Computed values

GGA-PBEsol gives trigonal Lu3C2 (space group P-3m1) (using the Y3C2 cell parameters) (remark: doubtful) a ρ_ph(300 K) in the ab plane of 44.56 μΩ cm, a 300 K lattice-scattering resistivity along c of 881.8 μΩ cm, a λ_e-ph of 0.270 and a 300 K electron mean free path of 6.210 nm.
r²SCAN predicts that tetragonal CaLuS2 (space group P4/mmm) has a ρ_ph(300 K) in the ab plane of 21.55 μΩ cm, a 300 K lattice-scattering resistivity along c of 16.54 μΩ cm, a λ_e-ph of 0.379 and a 300 K electron mean free path of 9.290 nm.
GGA-PBEsol gives trigonal CaLaAuCu (space group P3m1) (using the CaLaIrCu cell parameters) a ρ_ph(300 K) in the ab plane of 51.21 μΩ cm, a 300 K lattice-scattering resistivity along c of 66.30 μΩ cm, a λ_e-ph of 0.467 and a 300 K electron mean free path of 3.099 nm.
r²SCAN predicts that rhombohedral Pd2Si (space group R-3m) has a ρ_ph(300 K) in the ab plane of 6.610 μΩ cm, a 300 K lattice-scattering resistivity along c of 8.824 μΩ cm, a λ_e-ph of 0.222 and a 300 K electron mean free path of 18.71 nm. Measurements on Pd2Si (P-62m) find a resistivity of 18.91 μΩ cm (single crystal, in the basal plane, 293 K) and a resistivity of 13.73 μΩ cm (single crystal, along c, 293 K).
r²SCAN gives trigonal CaIn2Sn2 (space group P-3m1) a ρ_ph(300 K) in the ab plane of 46.36 μΩ cm, a 300 K lattice-scattering resistivity along c of 111.0 μΩ cm, a λ_e-ph of 0.379 and a 300 K electron mean free path of 8.443 nm.
GGA-PBEsol predicts that hexagonal Sc3Cu3SiGe2 (space group P-62m) (remark: doubtful) has a ρ_ph(300 K) in the ab plane of 47.77 μΩ cm, a 300 K lattice-scattering resistivity along c of 19.80 μΩ cm, a λ_e-ph of 0.110 and a 300 K electron mean free path of 15.33 nm.
r²SCAN predicts that hexagonal Ti6AgGe (space group P-6m2) (remark: doubtful) has a ρ_ph(300 K) in the ab plane of 86.60 μΩ cm, a 300 K lattice-scattering resistivity along c of 161.7 μΩ cm, a λ_e-ph of 0.324 and a 300 K electron mean free path of 2.396 nm.
r²SCAN predicts that Ca3Al4Zn2 (space group P-62m) has a ρ_ph(300 K) in the ab plane of 32.82 μΩ cm, a 300 K lattice-scattering resistivity along c of 16.09 μΩ cm, a λ_e-ph of 0.269 and a 300 K electron mean free path of 9.186 nm.
r²SCAN predicts that tetragonal ZrTiCu2Si4 (space group P4mm) has a ρ_ph(300 K) in the ab plane of 28.30 μΩ cm, a 300 K lattice-scattering resistivity along c of 41.61 μΩ cm, a λ_e-ph of 0.402 and a 300 K electron mean free path of 5.887 nm.
GGA-PBEsol predicts that tetragonal MgZr (space group P4/nmm) has a ρ_ph(300 K) in the ab plane of 19.05 μΩ cm, a 300 K lattice-scattering resistivity along c of 29.02 μΩ cm, a λ_e-ph of 0.394 and a 300 K electron mean free path of 8.684 nm.
GGA-PBEsol gives rhombohedral Sr2Y (space group R-3m) (remark: doubtful) a ρ_ph(300 K) in the ab plane of 139.7 μΩ cm, a 300 K lattice-scattering resistivity along c of 142.7 μΩ cm, a λ_e-ph of 0.539 and a 300 K electron mean free path of 1.710 nm.
r²SCAN gives tetragonal BaSrAg (space group I4mm) a ρ_ph(300 K) in the ab plane of 41.07 μΩ cm, a 300 K lattice-scattering resistivity along c of 37.81 μΩ cm, a λ_e-ph of 0.427 and a 300 K electron mean free path of 5.768 nm.
r²SCAN gives trigonal TaZrVN3 (space group P3) (using the TaNbVN3 cell parameters) a ρ_ph(300 K) in the ab plane of 46.49 μΩ cm, a 300 K lattice-scattering resistivity along c of 63.46 μΩ cm, a λ_e-ph of 0.463 and a 300 K electron mean free path of 5.448 nm.
GGA-PBEsol predicts that tetragonal CuO (space group P4_2/mmc) has a ρ_ph(300 K) in the ab plane of 42.84 μΩ cm, a 300 K lattice-scattering resistivity along c of 22.32 μΩ cm, a λ_e-ph of 0.422 and a 300 K electron mean free path of 3.794 nm.
r²SCAN gives Nb4W2Mo3 (space group P-3m1) a ρ_ph(300 K) in the ab plane of 4.781 μΩ cm, a 300 K lattice-scattering resistivity along c of 5.773 μΩ cm, a λ_e-ph of 0.237 and a 300 K electron mean free path of 17.43 nm.
r²SCAN gives YCuInAl4 (space group P4/mmm) a ρ_ph(300 K) in the ab plane of 14.85 μΩ cm, a 300 K lattice-scattering resistivity along c of 25.16 μΩ cm, a λ_e-ph of 0.445 and a 300 K electron mean free path of 8.781 nm.
r²SCAN predicts that Sc4N3 (space group I4/mmm) has a ρ_ph(300 K) in the ab plane of 26.36 μΩ cm, a 300 K lattice-scattering resistivity along c of 29.79 μΩ cm, a λ_e-ph of 0.257 and a 300 K electron mean free path of 7.832 nm.
r²SCAN predicts that hexagonal TaNiP (space group P6_3/mmc) has a ρ_ph(300 K) in the ab plane of 88.64 μΩ cm, a 300 K lattice-scattering resistivity along c of 97.36 μΩ cm, a λ_e-ph of 0.456 and a 300 K electron mean free path of 3.548 nm.
r²SCAN gives tetragonal HfMgAl2 (space group P4/mmm) (using the HfZnAl2 cell parameters) a ρ_ph(300 K) in the ab plane of 5.633 μΩ cm, a 300 K lattice-scattering resistivity along c of 5.349 μΩ cm, a λ_e-ph of 0.145 and a 300 K electron mean free path of 28.38 nm.
r²SCAN gives MAX-phase V2CGe a ρ_ph(300 K) in the ab plane of 28.45 μΩ cm, a 300 K lattice-scattering resistivity along c of 31.80 μΩ cm, a λ_e-ph of 0.495 and a 300 K electron mean free path of 4.498 nm. Experimentally, V2CGe (P63/mmc) has a resistivity of 21 μΩ cm (295 K).
r²SCAN gives tetragonal CaIn3Zn (space group I4mm) a ρ_ph(300 K) in the ab plane of 9.558 μΩ cm, a 300 K lattice-scattering resistivity along c of 41.10 μΩ cm, a λ_e-ph of 0.274 and a 300 K electron mean free path of 18.70 nm.
r²SCAN gives La2Co2I (space group P-6m2) (remark: doubtful) a ρ_ph(300 K) in the ab plane of 116.2 μΩ cm, a 300 K lattice-scattering resistivity along c of 4906 μΩ cm, a λ_e-ph of 0.603 and a 300 K electron mean free path of 2.058 nm.
r²SCAN predicts that hexagonal ScZn3 (space group P6_3/mmc) has a ρ_ph(300 K) in the ab plane of 24.25 μΩ cm, a 300 K lattice-scattering resistivity along c of 18.79 μΩ cm, a λ_e-ph of 0.396 and a 300 K electron mean free path of 6.518 nm.
GGA-PBEsol gives RuPd (space group P4/nmm) a ρ_ph(300 K) in the ab plane of 7.272 μΩ cm, a 300 K lattice-scattering resistivity along c of 16.41 μΩ cm, a λ_e-ph of 0.468 and a 300 K electron mean free path of 7.524 nm.